Calculations on AlSmO3 perovskite with DFT-HSE06 yield a polycrystalline shear modulus G of 124 GPa, an isotropic Young's modulus of 307 GPa, an effective isotropic Poisson ratio of 0.242, a single-crystal elastic constant C11 of 302 GPa, a single-crystal elastic constant C12 of 113 GPa and a single-crystal elastic constant C13 of 115 GPa. When it is measured, the shear modulus is 123 GPa (perovskite, isotropic aggregate value). Calculations on ilmenite-type TiMnO3 with SCAN yield a spin moment per Mn atom of 4.04 μB. Measurements on TiMnO3 (R-3) find an ordered moment of 4.55 μB (trigonal, for Mn, 4.2 K). Calculations on orthorhombic YFeO3 [Pnma] (on the r2SCAN+D4 structure) with DFT-HSE06 (remark: on the structure from r²SCAN+D4) yield an electronic contribution to the dielectric constant of 4.96. With HSEsol, we obtain for orthorhombic Ta3N5 a highest vibrational frequency at Γ including longitudinal-transverse optical splitting of 990 cm-1. With BEEF-vdW, we obtain for Co3YB2 [P6/mmm, #191] a mean atomic volume of 11 Å3/atom. Experimentally, Co3YB2 (P6/mmm) has a volume of 11.11 Å³/atom (diffraction). Calculations on GdAs [Fm-3m] with B3LYP yield a calculated direct band gap of 1.21 eV. Calculations on LiF [Fm-3m] with r2SCAN+rVV10 (remark: without LO-TO splitting) yield an ω_max(Γ) of 331 cm-1. When it is measured, the highest zone-centre phonon is 305.2 cm⁻¹. Calculations on chalcopyrite InCuSe2 [I-42d, #122] with MS2 yield a formation energy from the elements of -0.4 eV/atom. Experimentally, it has a formation enthalpy of -200 kJ/mol.